Task: estimate the PBE result for AlO6Sc3 (R3) (remark: doubtful: it includes the strain energy of another functional's geometry).
Answer: ΔHf -3.34 eV per atom

Task: estimate the PBE result for the neutral Zr vacancy in B1 zirconium nitride (32-atom cell).
Answer: electronic DOS in a window of about ±0.4 eV centered on the Fermi energy 0.318 states/eV per atom

Q: What does rev-vdW-DF2 give for the neutral S vacancy (site 1 of 3) in ordered MoS1.5Se0.5 (P-6m2) (36-atom cell)?
A: The avg. 1NN radial relaxation around the defect (+ outward, − inward) is -0.001 Å and the maximum atomic displacement in the host lattice is 0.084 Å.

Q: What does PET-OMat-S (machine-learned potential) give for L12 Fe3Ga?
A: The mean atomic volume is 12.2 A^3/atom.
Experimentally, Fe3Ga (Pm-3m) has a volume of 12.67 Å³/atom (diffraction).

Task: estimate the TPSS result for the (0001) surface of corundum-type In2O3 (R-3c) (9.7 Å film).
Answer: calculated band gap 1.53 eV
In experiments on bulk In2O3 (corundum type, R-3c), the band gap is 3.0 eV (approximate).

Task: estimate the PBE result for the (11-20) facet of GaInLi3 (R3m) (9.2 Å film) (remark: doubtful).
Answer: electronic DOS in a window of about ±0.2 eV centered on the Fermi energy 0.304 states/eV per atom

Task: estimate the revPBE+D3(BJ) result for a neutral Te vacancy (site 6 of 9) in BiSb5Te9 (P1) (30-atom cell).
Answer: calculated max. energy gap near EF 0.255 eV and calculated energy separation between the highest filled and lowest empty states 0.255 eV

Task: estimate the PBEsol result for the (11-20) facet of AsIn2N (P3m1) (5.8 Å film).
Answer: surface energy γ 0.47 J/m²

Task: estimate the PBE result for the (11-20) facet of CNbTa (P3m1) (4.7 Å film).
Answer: surface energy γ 3.17 J/m²

Q: What does PBEsol give for the (110) surface of H4NBr (P-43m) (11.2 Å film)?
A: The conduction band minimum below the vacuum level is 1.81 eV.

Task: estimate the PET-OMAD-S (machine-learned potential) result for NbSi2Ti (Cmmm) (remark: without LO-TO splitting).
Answer: highest-frequency Γ mode without LO–TO splitting 388 1/cm

Task: estimate the PBEsol result for a (11-20) thin film of cadmium sulfide (about 8 Å thick, with Se for the outermost S).
Answer: conduction band minimum below the vacuum level 4.17 eV